Crystal	Symmetry	Case	Method	Remark	Calculated band gap [eV]	experiment
ScCu3In2O6	C2/m	+1.6% biaxial strain in the (001) plane	WC	-	1.10	-
cubic SrZrO3	Pm-3m	-	DFT-HSE06	-	4.90	-
Mo2S3Te5W2	Pm	uniaxially strained by +1.5% along [100]	GW (G₀W₀@PBE)	-	1.03	-
O6Pb2SnTi	Pmm2	under 2 GPa	PW91	-	2.26	-
Ba2CrReO6	Fm-3m	-	LDA (VWN)	doubtful	0.00	-
BaPbZr2O6	Pmm2	-1% biaxial strain in the (001) plane	HSE06@PBE	-	5.00	-
BLaPt2	P6222	(0001)-plane biaxial strain: +4.5%	DFT-PBE	-	0.00	-
TiZr	Pm-3m	under 15 GPa	DFT-PBE	-	0.00	-
AlMg	R-3m	-	DFT-r2SCAN	-	0.00	AlMg (phase not stated): band gap 0 eV (metallic, no gap)
Ge3Ir2Ni2Si	Pm	under 16 GPa	DFT-PBE	-	0.00	-
Ca2O6SnTi	P4/mmm	-	DFT-HSE06	-	4.43	-
Ga4B3P7	Cm	+3% uniaxial strain along [001], other dimensions held	DFT (LDA)	-	0.54	-
FeSe	-	2D sheet	DFT-HSE06	doubtful	0.00	-
MgZnO2	P-4m2	-0.8% biaxial strain in the (110) plane	HSE06@PBE	-	3.60	MgZnO2 (alloy, P63mc): band gap 4.5 eV (film)
CuO	Fm-3m	-	DFT-PBE	-	0.00	-
GaIn3Te4	I422	(001)-plane biaxial strain: +4.5%	DFT-PBE	-	0.28	-
GeN8Si2SnZn4	P1	(001) in-plane biaxial strain of -3%, no out-of-plane cell relaxation	HSE06@PBE	-	3.73	-
BaO9Sn3Sr2	P4/mmm	-	DFT-PBE	doubtful	0.87	-
N3NbTaV	P-6m2	ordered P-6m2 structure with 0% unlike-atom pairs	LAK	-	0.00	-
GeO8SiSn2	C2	-	DFT-PBE	-	2.79	-
AlAsSe2Te2	P-6m2	-	DFT-PBE	-	0.00	-
Ag3CsO2	P-3m1	-	DFT-PBE	-	1.38	-
CaO2Sn	R3m	lattice parameters set to BaSnO2 values	PBE0@PBE	-	2.35	-
SiGe	Pmm2	-	PBE0@PBE	-	1.58	Si0.5Ge0.5 (alloy, amorphous): optical gap 1.45 eV (film, hydrogenated a-Si,Ge:H, about 50 at.% Ge, glow discharge, Tauc plot)
AlIn3O6	R3	uniaxially strained by +1.5% along [1-100]	PBE0@PBE	-	3.98	-
tetragonal BiBrO	P4/nmm	-	HSE06@PBE	-	3.07	band gap 2.75 eV
Co2Fe5NiPd2	Amm2	-	DFT-PBEsol	-	0.00	-
HfRuSi	P-62m	-	revTPSS	-	0.00	-
Co2PI	P-6m2	-	revTPSS	-	0.00	-
TaSe4	P4/mcc	-	HSEsol	-	0.00	-
Sn3GeO8	C2/m	-	HSE06@PBE	-	2.70	-
CdMg4S4Te	R3m	(0001)-plane biaxial strain: +1%	DFT-PBE	-	0.72	-